Formula  Symmetry  Theory  Result  experiment
KLiMnSe2  No. 119  r²SCAN  calculated minimum direct band gap 2.60 eV  -
LiCoO2 (lithium cobalt dioxide)  No. 2  r²SCAN  maximum local moment m_max 2.64 μB; net magnetization 0.29 T; lowest energy among non-FM spin configurations, referenced to FM 9 meV per magnetic atom  -
Ruddlesden-Popper rubidium tetrachlorocadmate  -  DD-r²SCANH with spin-orbit coupling  calculated bandgap energy 6.68 eV  -
Cs2LiCrI6  No. 164  r²SCAN+rVV10  ρ_calc 4.73 g/cm^3; formation energy ΔEcp relative to the most competing phases -6 meV/atom; cohesion energy 2.84 eV/atom  -
CrCoB2  No. 38  GGA-PBEsol  magnetization M 0.00 μB per atom  -
Ag3CuF6  R-3  r²SCAN+rVV10  E_form -1.46 eV/atom  -
BaPt2Al4Sn  No. 99  r²SCAN  magnetization M 0.00 μB per atom  -
Li2CoO3  C2/m  r²SCAN  ρ_calc 4.22 g/cm^3; formation energy ΔEcp relative to the most competing phases -18 meV/atom; cohesion energy 4.48 eV/atom  -
K2NbP2  Ibam  GGA-PBEsol  E_form -0.48 eV/atom  -
SrCaFeF6  No. 44  PBEsol+U+V  d-orbital contribution to the valence band maximum from PBEsol+U+V 88 %; average Hubbard interaction ⟨U⟩ by the linear-response (LR) method 6.28 eV; mean linear-response V (metal–ligand) 1.06 eV  -
CaMn3Pt4O12  No. 204  r²SCAN  volume per atom 11.2 Å^3/atom  -
layered LiRhO2  R-3m  r²SCAN  ρ_calc 6.27 g/cm^3; formation energy ΔEcp relative to the most competing phases -15 meV/atom; cohesion energy 4.60 eV/atom  -
Rb2MgHfS4  No. 121  r²SCAN+rVV10  ρ_calc 3.92 g/cm^3; formation energy ΔEcp relative to the most competing phases 99 meV/atom; cohesion energy 4.44 eV/atom  -
Mn5Co3As4  Pm  r²SCAN  volume per atom 14.0 Å^3/atom  -
CoNi3Ga  No. 65  r²SCAN  E_form -0.17 eV/atom  -
Nb3Co10Al8Ge3  No. 115  r²SCAN  maximum local moment m_max 0.65 μB; net magnetization 0.00 T; abs(P(EF)) 0.0 %; lowest energy among non-FM spin configurations, referenced to FM -6.2 meV per magnetic atom  -
KCuCoSe2  No. 66  GGA-PBE  volume per atom 21.7 Å^3/atom  -
haydeeite (Cu3Mg(OH)6Cl2)  -  constrained RPA (on PBEsol's bands without spin)  energy cost of moving an electron between two ions divided by the hopping broadening of its orbitals 4.79; correlation strength U/W of the frontier d bands from constrained RPA 4.29; on-site Coulomb repulsion U in the frontier d bands from constrained RPA 3.2 eV  -
Li3Mg2Cr3O8  No. 22  r²SCAN+U  magnetization M 0.00 μB per atom  -
LiGaSi2O6  No. 14  r²SCAN  ρ_calc 3.77 g/cm^3; formation energy ΔEcp relative to the most competing phases 12 meV/atom; cohesion energy 5.79 eV/atom  -
Ca4SiSBr2  No. 66  r²SCAN+rVV10  ρ_calc 2.96 g/cm^3; cohesion energy 4.13 eV/atom  -
Cs2SnGeBr6  No. 6  HSE  calculated minimum direct band gap 1.01 eV  Cs2SnGeBr6 (alloy, Pm-3m): band gap 1.9 eV (diffuse reflectance)
Mg4P2Po  No. 227  r²SCANh  magnetization M 0.00 μB per atom  -
NiCrF6  No. 201  r²SCAN+U  volume per atom 12.3 Å^3/atom  -